Task: estimate the DFT-r2SCAN result for TiGeO4 (Cmmm).
Answer: calculated largest Eg near the Fermi energy 1.694 eV and calculated E_gap (HOMO-LUMO) 1.694 eV

Q: What does DFT-r2SCAN give for a neutral N vacancy defect in 3C-aluminum nitride (54-atom cell)?
A: The calculated largest Eg near the Fermi energy is 2.917 eV and the calculated E_gap (HOMO-LUMO) is 0.000 eV.
Experimentally, undoped AlN (zincblende, F-43m) has a band gap of 5.4 eV (0 K).

Q: What does PBE+D3(BJ) give for cubic zinc oxide (ZnO) (F4̄3m)?
A: The calculated largest Eg near the Fermi energy is 0.623 eV and the calculated E_gap (HOMO-LUMO) is 0.623 eV.
Measurements on it find a band gap of 3.27 eV (zinc blende).

Task: estimate the DFT-PBE result for tetragonal ordered Al₀.₂Sc₀.₈N (I4/m).
Answer: calculated largest Eg near the Fermi energy 0.281 eV and calculated E_gap (HOMO-LUMO) 0.281 eV

Task: estimate the DFT-HSE06 result for Ag at the Cu position (site 1 of 2) in tetragonal Cu2 Hf1 S4 Zn1 (I4̄) (1 in 8).
Answer: calculated largest Eg near the Fermi energy 2.411 eV and calculated E_gap (HOMO-LUMO) 2.411 eV

Q: What does DFT (LDA) give for Zr substituting for Nb in ferroelectric LiNbO3 (R3c) (1 in 8)?
A: The calculated largest Eg near the Fermi energy is 3.334 eV and the calculated E_gap (HOMO-LUMO) is 0.000 eV.
In experiments on undoped LiNbO3 (R3c), the band gap is 4.0 eV (approximate value).

Task: estimate the mBJ result for Ge2Si3 (C2/m) (remark: doubtful: the k-points may have missed a band edge, or a crossing of bands).
Answer: calculated largest Eg near the Fermi energy 1.212 eV and calculated E_gap (HOMO-LUMO) 1.212 eV

Task: estimate the HSEsol result for monoclinic Mo2 S7 Te1 W2 (Cm).
Answer: calculated largest Eg near the Fermi energy 1.268 eV and calculated E_gap (HOMO-LUMO) 1.268 eV

Q: What does DFT (LDA) give for a neutral B vacancy defect in monoclinic Al1 B1 Ga2 N4 (Pm) (32-atom cell)?
A: The calculated largest Eg near the Fermi energy is 2.224 eV and the calculated E_gap (HOMO-LUMO) is 0.093 eV.

Task: estimate the DFT (LDA) result for rhombohedral ordered Mg₀.₈Zn₀.₂O (R3̄m).
Answer: calculated largest Eg near the Fermi energy 3.435 eV and calculated E_gap (HOMO-LUMO) 3.435 eV

Task: estimate the DFT-HSE06 result for a 2D sheet of Hf1 S1 Se1.
Answer: calculated largest Eg near the Fermi energy 1.417 eV and calculated E_gap (HOMO-LUMO) 1.417 eV

Task: estimate the DFT-HSE06 result for Cd at the Al position in aluminum arsenide (AlAs) (1 in 27).
Answer: calculated largest Eg near the Fermi energy 1.987 eV, calculated E_gap (HOMO-LUMO) 0.000 eV and maximum spin magnetic moment on a single atom 0.072 Bohr magnetons
Experimentally, undoped AlAs (cubic, F-43m) has a band gap of 2.16 eV (indirect).

Task: estimate the DFT-r2SCAN result for Ga4SnSiO10 (Amm2).
Answer: calculated largest Eg near the Fermi energy 3.038 eV and calculated E_gap (HOMO-LUMO) 3.038 eV

Task: estimate the PBE0@PBE result for orthorhombic ordered MoS₁.₅Se₀.₅ (Pmn2₁).
Answer: calculated largest Eg near the Fermi energy 1.918 eV and calculated E_gap (HOMO-LUMO) 1.918 eV
In experiments on MoS1.5Se0.5 (alloy, P63/mmc), the optical gap is 1.79 eV (1 layer, photoluminescence).

Task: estimate the DFT-PBE result for Bi substituting for Sn in HfSn3S8 (R-3m) (1 in 6).
Answer: calculated largest Eg near the Fermi energy 0.391 eV and calculated E_gap (HOMO-LUMO) 0.000 eV

Task: estimate the MS2 result for orthorhombic chromium trioxide (CrO₃) (Ama2).
Answer: calculated largest Eg near the Fermi energy 1.988 eV and calculated E_gap (HOMO-LUMO) 1.988 eV
In the lab, it shows an optical gap of 2.0 eV (crystalline).

Q: What does SCAN give for a neutral O interstitial in trigonal Al3 As2 B1 P2 (P3m1) (32-atom cell)?
A: The calculated largest Eg near the Fermi energy is 0.842 eV and the calculated E_gap (HOMO-LUMO) is 0.842 eV.

Q: What does DFT (LDA) give for Sb at the Cd position in trigonal ordered Mg₀.₅Cd₀.₅Se (P3m1) (1 in 9) (remark: doubtful: the moment doesn't fit the electron count, so bands are partly filled on this k-mesh)?
A: The calculated largest Eg near the Fermi energy is 0.968 eV and the calculated E_gap (HOMO-LUMO) is 0.000 eV.

Q: What does MS2 give for N at the O position (next to 1 Ge and 2 Si) in orthorhombic ordered Ge₀.₅Si₀.₅O₂ (Pmn2₁) (6.25% N) (remark: doubtful)?
A: The calculated largest Eg near the Fermi energy is 1.360 eV.

Task: estimate the DFT (LDA) result for a neutral S vacancy defect (site 3 of 5) in monoclinic zinc sulfide (ZnS) (Cm) (30-atom cell).
Answer: calculated largest Eg near the Fermi energy 2.026 eV and calculated E_gap (HOMO-LUMO) 2.026 eV
Experimentally, undoped ZnS (sphalerite, F-43m) has a band gap of 3.7 eV (0 K).

Q: What does HSE06@PBE give for rhombohedral ordered Mg₀.₄Zn₀.₆O (R3m)?
A: The calculated largest Eg near the Fermi energy is 2.933 eV and the calculated E_gap (HOMO-LUMO) is 2.933 eV.
Experiment gives Mg0.4Zn0.6O (alloy, wurtzite, P63mc) an optical gap of 4.35 eV (film, 298 K, direct-gap plot, excitonic edge, barrier layer, optical transmittance).

Q: What does HSE06@PBE give for rhombohedral K1 Pt2 S3 (R3̄m)?
A: The calculated largest Eg near the Fermi energy is 2.118 eV and the calculated E_gap (HOMO-LUMO) is 2.118 eV.

Q: What does B3LYP give for a neutral Ga vacancy defect (site 4 of 5) in triclinic Ga5 In1 N6 (P1) (24-atom cell) (remark: doubtful: the moment doesn't fit the electron count, so bands are partly filled on this k-mesh)?
A: The calculated largest Eg near the Fermi energy is 0.561 eV, the calculated E_gap (HOMO-LUMO) is 0.000 eV, the cell spin magnetic moment is 2 Bohr magnetons and the maximum spin magnetic moment on a single atom is 0.568 Bohr magnetons.

Q: What does DFT-HSE06 give for a neutral S vacancy defect in orthorhombic Hf1 O3 S1 Zr1 (Pmm2) (24-atom cell)?
A: The calculated largest Eg near the Fermi energy is 1.857 eV and the calculated E_gap (HOMO-LUMO) is 1.677 eV.

Task: estimate the PBE+D3 result for neutral antisite As on the P sublattice (next to 3 Al and 1 Ga) in monoclinic Al3 As2 Ga1 P2 (Pm) (32-atom cell).
Answer: calculated largest Eg near the Fermi energy 1.439 eV and calculated E_gap (HOMO-LUMO) 1.439 eV

Q: What does DFT-r2SCAN give for trigonal ordered Ti₀.₅Zr₀.₅S₂ (P3̄m1)?
A: The calculated largest Eg near the Fermi energy is 0.517 eV and the calculated E_gap (HOMO-LUMO) is 0.517 eV.

Task: estimate the GFN1-xTB (tight binding) result for monoclinic Ge1 N4 Si2 (P2₁/m).
Answer: calculated largest Eg near the Fermi energy 3.695 eV and calculated E_gap (HOMO-LUMO) 3.695 eV

Q: What does PBE0@PBE give for a neutral Al-on-Ga antisite (site 1 of 3) in Ga3Al2P5 (Cm) (30-atom cell)?
A: The calculated largest Eg near the Fermi energy is 2.834 eV and the calculated E_gap (HOMO-LUMO) is 2.834 eV.

Task: estimate the SCAN result for Ga at the Ge position (site 7 of 8) in monoclinic Ge2 Si1 (Pm) (1 in 16).
Answer: calculated largest Eg near the Fermi energy 0.618 eV and calculated E_gap (HOMO-LUMO) 0.000 eV

Task: estimate the DFT-HSE06 result for a neutral As vacancy defect in tetragonal As1 In3 P2 (I4̄m2) (30-atom cell).
Answer: calculated largest Eg near the Fermi energy 0.284 eV, calculated E_gap (HOMO-LUMO) 0.000 eV, cell spin magnetic moment 1 Bohr magnetons and maximum spin magnetic moment on a single atom 0.055 Bohr magnetons

Q: What does rev-vdW-DF2 give for La substituting for Y (site 1 of 2) in Y2Ni2SiTe (R3m) (1 in 8)?
A: The calculated largest Eg near the Fermi energy is 0.330 eV and the calculated E_gap (HOMO-LUMO) is 0.330 eV.

Task: estimate the DFT-PBE result for a neutral P vacancy defect (site 3 of 3) in a sheet of germanium phosphide (GeP) (36-atom cell).
Answer: calculated largest Eg near the Fermi energy 0.562 eV and calculated E_gap (HOMO-LUMO) 0.000 eV